Task: estimate the HSE result for PtTi₂ZrO in I4/mcm.
Answer: computed VBM–CBM gap 0.00 eV

Task: estimate the HSE result for NbLaGe in P4/nmm.
Answer: computed VBM–CBM gap 0.00 eV

Q: What does DSH+SOC give for Pb2Cd2S3Se in R-3m?
A: The computed VBM–CBM gap is 0.83 eV.

Task: estimate the DFT-LDA result for Ge2SeTe in R3m (+1.5% uniaxial strain along [1-100]).
Answer: computed VBM–CBM gap 0.15 eV

Task: estimate the HSE result for Al₄InNAs₄ in R3m.
Answer: computed VBM–CBM gap 0.50 eV

Q: What does DFT-LDA give for Zn₄SSeTe₂ in Cm (uniaxially strained by +3% along [010], zero transverse strain)?
A: The computed VBM–CBM gap is 0.25 eV.

Q: What does TPSSh give for Zn₃HgSe₂Te₂ in P3m1 (+3% [112̄0] uniaxial strain)?
A: The computed VBM–CBM gap is 0.39 eV.

Q: What does M11 give for ZnHgCd₂Se₄ in Cm?
A: The computed VBM–CBM gap is 5.46 eV.

Q: What does r²SCAN give for ideal beta-cristobalite GeO₂ in Fd3̄m (remark: doubtful: two programs disagree under PBEsol)?
A: The computed VBM–CBM gap is 3.76 eV.
Measurements on GeO2 (rutile, P42/mnm) find a band gap of 4.68 eV (10 K, optical absorption).

Q: What does HISS+SOC give for Mg₂BaN₂ in P3̄m1?
A: The computed VBM–CBM gap is 2.38 eV.

Q: What does HSE give for Zr₂HfYN in P4/mmm (constrained to the ScHfZr₂N lattice)?
A: The computed VBM–CBM gap is 0.00 eV.

Q: What does r2SCAN0 give for geikielite (MgTiO3) in R-3?
A: The computed VBM–CBM gap is 6.33 eV.
In the lab, it shows a band gap of 3.7 eV (geikielite).

Q: What does DFT-LDA give for Cd5HgS6 in P1?
A: The computed VBM–CBM gap is 0.60 eV.

Task: estimate the HSE result for MoTiTa₂P₄ in P3m1.
Answer: computed VBM–CBM gap 0.00 eV

Q: What does r2SCAN-L give for gamma'-MoC in P6₃/mmc (constrained to the MoN lattice)?
A: The computed VBM–CBM gap is 0.00 eV.
When unstrained MoC (NaCl type, Fm-3m) is measured, the band gap is 0 eV (a metal, no gap).

Q: What does PBEsol+DMFT give for L12 Co₃Ta in Pm3̄m (+1.5% (001) biaxial strain)?
A: The computed VBM–CBM gap is 0.00 eV.

Q: What does r2SCAN+SOC give for GaAgZr₂ in P4/mmm?
A: The computed VBM–CBM gap is 0.00 eV.

Task: estimate the vdW-DF-cx result for MgSrSSe in R3m.
Answer: computed VBM–CBM gap 2.47 eV

Task: estimate the DFT-LDA result for TaAlBa₂O₆ in Fm3̄m (uniaxially strained by +1.5% along [001], zero transverse strain).
Answer: computed VBM–CBM gap 3.40 eV

Q: What does GGA-PBEsol give for SnPb₂STe₂ in Imm2 (remark: doubtful: it relaxed to a cell whose proportions differ from the given one's by over 8%)?
A: The computed VBM–CBM gap is 0.00 eV.

Q: What does BEEF-vdW give for TiZrTe₄Br₄ in C2?
A: The computed VBM–CBM gap is 0.55 eV.

Q: What does PBEsol+D3(BJ) give for Na₄Br₃F in Pm3̄m?
A: The computed VBM–CBM gap is 4.42 eV.

Task: estimate the DFT-LDA result for Co₄RhZr in F4̄3m.
Answer: computed VBM–CBM gap 0.00 eV

Q: What does HSE give for GeBi₂Se₄ in R3̄m (at p = 1 GPa)?
A: The computed VBM–CBM gap is 0.76 eV.